Simulation summary

- RbCu(OH)4 in Amm2: HSE06 hybrid DFT theoretical band-gap energy 3.19 eV
- Zr3Tl2C2 in R-3m: r2SCAN meta-GGA theoretical band-gap energy 0.00 eV
- MnAuAlO4 in P2/c: r2SCAN+U theoretical band-gap energy 0.46 eV
- BaAl2Se4 in I-4: HSE06 hybrid DFT theoretical band-gap energy 3.95 eV
- CrO(PO4) in Pnma: HSE06 hybrid DFT theoretical band-gap energy 3.22 eV
- MgMoN2 in R3m: HSE06 hybrid DFT theoretical band-gap energy 1.36 eV
- Ca12SiC23 in Pm: r2SCANh theoretical band-gap energy 2.14 eV
- RbAgZrSeS2 in Cmcm: G0W0 with spin-orbit coupling theoretical band-gap energy 1.51 eV
- Cs2PrTe2Br in P-3m1: HSE06 hybrid DFT (remark: 4f levels left out) theoretical band-gap energy 2.19 eV
- PbSi2O6 in P-31m: HSE06 hybrid DFT theoretical band-gap energy 2.74 eV
- Al3MoO6 in R3: r2SCAN+U theoretical band-gap energy 4.48 eV
- Fe2Mo3O12 in Pbcn: r2SCANh theoretical band-gap energy 3.47 eV
- LiCa4B3N6 in Im-3m: DD-r2SCANH theoretical band-gap energy 4.32 eV
- CsY6Si8 in Immm: r2SCAN meta-GGA theoretical band-gap energy 0.00 eV
- Cu3Cd2Zn2Al3Te8Se2 in C2: DD-r2SCANH with spin-orbit coupling theoretical band-gap energy 1.67 eV
- EuHg7GaP15 in Cm: HSE06 hybrid DFT theoretical band-gap energy 0.00 eV
- Zn8Be8TiGe15N32 in P-4: B3LYP theoretical band-gap energy 4.20 eV
- ordered Hf0.5Zr0.5O2 in P2_1: DD-RSH-CAM with spin-orbit coupling theoretical band-gap energy 6.37 eV
- Pt3Si in P4/nmm: DFT (PBEsol) theoretical band-gap energy 0.00 eV
- CsErS2 in R-3m: r2SCAN meta-GGA (remark: 4f levels left out) theoretical band-gap energy 2.50 eV
- HfSnSe4 in Pmc2_1: HSE06 hybrid DFT theoretical band-gap energy 0.21 eV
- ThMgSbN in R-3m: r2SCAN meta-GGA theoretical band-gap energy 0.70 eV
- Ba2ScSbO6 in Fm-3m: HSE06 hybrid DFT theoretical band-gap energy 5.35 eV; vs experiment: band gap = 4.2 eV (powder, diffuse reflectance)
- ordered Mg0.75Cd0.25O in Pmmm: HSE06 hybrid DFT theoretical band-gap energy 3.44 eV